Crystal  Symmetry  Case  observed  Functional  Remark  Result
CaZn2Sb2  P-3m1  pressurized to 2 GPa  CaZn2Sb2 (P-3m1) at ambient pressure: band gap = 0.26 eV (polycrystal, thermal gap from the Seebeck maximum)  r²SCAN  -  calculated band gap 0.2 eV
MoReSe4  -  2D slab, strained +2% along both in-plane axes  -  WC  -  work function 4.3 eV
AgCu2In  F-43m  -  -  LDA  -  volume 15 Å^3/atom
2H-ScCuO2  P63/mmc  -  ScCuO2 (3-layer polytype, R-3m): optical gap = 3.88 eV (powder, UV-vis absorption spectra)  B3LYP  -  calculated lowest direct band-gap energy E_dir 4.139 eV
Cd6S5Se  P3m1  -  -  GGA-PBEsol  without LO-TO splitting  highest-frequency Γ mode without LO–TO splitting 294 cm⁻¹
BaPbZr2O6  I4mm  -  -  revTPSS  -  calculated band gap 3.4 eV
B2 NiMn  Pm-3m  keeping the NiAl lattice  -  r²SCAN  -  density of states within about 0.2 eV of the Fermi energy 0.523 states/eV per atom; spin polarization near the Fermi level -43.46 %; highest spin moment of any atom 3.794 μB
La3Ti2N3O4  I-4m2  -  -  HSE03  -  calculated lowest direct band-gap energy E_dir 2.049 eV